[PBEsol] beta-AgI: computed band gap = 1.23 eV; vs experiment: band gap = 2.8 eV
[RPBE] Magnéli phase V5O9 in P-1: net moment = 0.50 μB/atom
[r²SCAN+U] tetragonal KCuF3 in I4/mcm (remark: in its own antiferromagnetic order): net moment = 0.00 μB/atom
[HSEsol] YInO3 in P63cm: energy of formation = -2.76 eV/atom
[HSE06+D3] ThO2 in Fm-3m: energy of formation = -4.09 eV/atom; vs experiment: formation enthalpy = -293.2 kcal/mol, or -4.238 eV/atom (face-centered cubic, 298 K)
[rev-vdW-DF2] zinc-blende AlP in F-43m: bulk modulus = 84 GPa; vs experiment: bulk modulus = 95 GPa
[RPA] orthorhombic PdS2 in Pbca, on the r2SCAN+rVV10 structure: cohesive energy = 3.32 eV per atom
[PBE+D3] Ba3MgSb2O9 in P6_3/mmc: electronic permittivity = 4.01
[r²SCAN+D4] La2MgTiO6 in P2_1/c: volume = 12.1 Å³/atom; vs experiment: volume = 12.10 Å³/atom (diffraction)
[BEEF-vdW] MoBr3 in Pmmn: energy of formation = -0.61 eV/atom; vs experiment: MoBr3 (phase not stated): formation enthalpy = -283.7 kJ/mol, or -0.7351 eV/atom (298.15 K, equilibrium measurements)
[OFR2] gamma-CuI in F-43m: volume = 26.3 Å³/atom; vs experiment: volume = 29.08 Å³/atom (diffraction)
[HSE06+D3] CaMg2 in P63/mmc: volume = 26.8 Å³/atom; vs experiment: volume = 28.74 Å³/atom (293 K, diffraction)
[CAM-B3LYP] Ba4B11O20F in Cmc2_1, using the r²SCAN-relaxed structure: computed band gap = 9.81 eV
[r²SCANh] perovskite KMgF3 in Pm-3m: volume = 12.5 Å³/atom; vs experiment: volume = 12.70 Å³/atom (diffraction)
[revPBE+D3] KNb3O8 in Cmcm: lattice constant a = 3.806 Å, lattice constant b = 21.393 Å, lattice constant c = 8.999 Å; vs experiment: a = 3.799, b = 21.16, c = 8.903 Å (diffraction, on the paper's own axes)
[HSE06] pyrite-type PtSb2 in Pa-3: bulk modulus = 124 GPa